DFT results

Mg2LaTaO6 in R-3, +3% uniaxial strain along [11-20] / N12 / average volume per atom 12.7 Å³/atom
ZrNi2Si2 in I4/mmm / r2SCAN / average volume per atom 13.6 Å³/atom; vs lab value: volume = 13.61 Å³/atom (diffraction)
Al4Te4BrClI2 in P1 / rev-vdW-DF2 / average volume per atom 34.9 Å³/atom
Cu4ZnCdGe2S2Se6 in Cm, 3 GPa / PBEsol / average volume per atom 20.5 Å³/atom